First-principles data

HSE06 gives Ti3RuAl2 (P4/mmm) (remark: without LO-TO splitting) a top optical phonon of 313 cm⁻¹.
SevenNet-0 (machine-learned potential) gives Mg$_{7}$ZnSn$_{4}$ (P$\bar{4}$3m, cubic) (remark: without LO-TO splitting) a top optical phonon of 218 cm⁻¹.
r2SCAN predicts that Li$_{3}$Cl$_{2}$At (Imm2, orthorhombic) (+1.2% biaxial strain in the (001) plane) (remark: without LO-TO splitting) has a top optical phonon of 371 cm⁻¹.
PBEsol gives HfWTi$_{2}$C$_{4}$ (R3m, rhombohedral) (on the lattice of TaWTi2C4) (remark: without LO-TO splitting) a top optical phonon of 746 cm⁻¹.
r2SCAN predicts that InAl$_{2}$N$_{3}$ (I$\bar{4}$m2, tetragonal) (+1.5% uniaxial strain along [110]) (remark: without LO-TO splitting) has a top optical phonon of 731 cm⁻¹.
r2SCAN gives LiRh$_{2}$Ga (Fm$\bar{3}$m, cubic) (on the lattice of LiRh2Al) (remark: without LO-TO splitting) a top optical phonon of 449 cm⁻¹.
r2SCAN predicts that YWN$_{3}$ (R3c, rhombohedral) (remark: without LO-TO splitting) has a top optical phonon of 984 cm⁻¹.
PET-OMAD-S (machine-learned potential) predicts that Ca4NSbTe (Cmcm) (remark: without LO-TO splitting) has a top optical phonon of 458 cm⁻¹.
SevenNet-l3i5 (machine-learned potential) predicts that KNaLiVS$_{4}$ (I$\bar{4}$, tetragonal) (remark: without LO-TO splitting) has a top optical phonon of 469 cm⁻¹.
PBEsol gives VPtAl (F$\bar{4}$3m, cubic) (remark: without LO-TO splitting) a top optical phonon of 309 cm⁻¹.
PBEsol predicts that InGa$_{4}$P$_{2}$As$_{3}$ (R3m, rhombohedral) (at 4 GPa) (remark: without LO-TO splitting) has a top optical phonon of 389 cm⁻¹.
PBEsol predicts that Ge3Si11 (R3m) (remark: without LO-TO splitting) has a top optical phonon of 495 cm⁻¹.
HSE12 predicts that HfV2SiC4 (P3m1) (remark: without LO-TO splitting) has a top optical phonon of 739 cm⁻¹.
rVV10 predicts that SiBiSe$_{3}$ (R$\bar{3}$, rhombohedral) (remark: without LO-TO splitting) has a top optical phonon of 507 cm⁻¹.
EAM (force field) gives TiPdAl (P6$_{3}$/mmc, hexagonal) (remark: without LO-TO splitting) a top optical phonon of 289 cm⁻¹.
MACE-MPA-0 (machine-learned potential) predicts that MoPd$_{6}$Zn (P4/mmm, tetragonal) (remark: without LO-TO splitting) has a top optical phonon of 211 cm⁻¹.
PBEsol predicts that MgZr$_{3}$N$_{4}$ (I4/mmm, tetragonal) (remark: without LO-TO splitting) has a top optical phonon of 550 cm⁻¹.
r2SCAN gives Rb$_{4}$ZnP$_{2}$ (R$\bar{3}$m, rhombohedral) (remark: without LO-TO splitting) a top optical phonon of 414 cm⁻¹.
MACE-MPA-0 (machine-learned potential) gives BaMgCu$_{2}$ (R$\bar{3}$m, rhombohedral) (remark: without LO-TO splitting) a top optical phonon of 264 cm⁻¹.
r2SCAN gives Sn4STe3 (R-3m) (+1% uniaxial strain along [11-20]) (remark: without LO-TO splitting) a top optical phonon of 180 cm⁻¹.
PBEsol gives L12 AgCu$_{3}$ (remark: without LO-TO splitting) a top optical phonon of 232 cm⁻¹.
r2SCAN gives CsK$_{3}$Au$_{2}$Sb$_{2}$ (Pm, monoclinic) (remark: without LO-TO splitting) a top optical phonon of 177 cm⁻¹.
r2SCAN gives Fr$_{2}$HfF$_{6}$ (P$\bar{3}$m1, trigonal) (remark: without LO-TO splitting) a top optical phonon of 578 cm⁻¹.
HISS gives Fe2PtPd (P4/mmm) (+2.4% biaxial strain in the (001) plane) (remark: doubtful: it relaxed to a cell whose proportions differ from the given one's by over 8%; without LO-TO splitting) a top optical phonon of 217 cm⁻¹.
SevenNet-0 (machine-learned potential) predicts that Zr$_{2}$N$_{2}$Se (P6$_{3}$/mmc, hexagonal) (at 8 GPa) (remark: without LO-TO splitting) has a top optical phonon of 518 cm⁻¹.
r2SCAN+D3(BJ)-ATM predicts that brookite (titanium dioxide) (+1.6% uniaxial strain along [001]) (remark: without LO-TO splitting) has a top optical phonon of 855 cm⁻¹. In experiments on unstrained TiO2 (P42/mnm), the highest zone-centre phonon is 828 cm⁻¹ (300 K, polarised Raman).
HSEsol gives CaZr$_{2}$TeO$_{8}$ (Cmmm, orthorhombic) (remark: without LO-TO splitting) a top optical phonon of 828 cm⁻¹.
r2SCAN gives CoPt$_{8}$ (I4/mmm, tetragonal) (remark: without LO-TO splitting) a top optical phonon of 187 cm⁻¹.
HSE06 predicts that Al2In2PAsSb2 (Cm) (remark: without LO-TO splitting) has a top optical phonon of 355 cm⁻¹.
r2SCAN predicts that Sr$_{2}$NbO$_{4}$ (I4/mmm, tetragonal) (remark: without LO-TO splitting) has a top optical phonon of 626 cm⁻¹.
optB88-vdW predicts that NaSrGaF$_{6}$ (P312, trigonal) (remark: without LO-TO splitting) has a top optical phonon of 498 cm⁻¹.
r2SCAN+D3(BJ) predicts that phosphorus (R$\bar{3}$m, rhombohedral) (at 6 GPa) (remark: without LO-TO splitting) has a top optical phonon of 612 cm⁻¹. When P (orthorhombic A17 black phosphorus, Cmce) at ambient pressure is measured, the highest zone-centre phonon is 467 cm⁻¹ (Raman).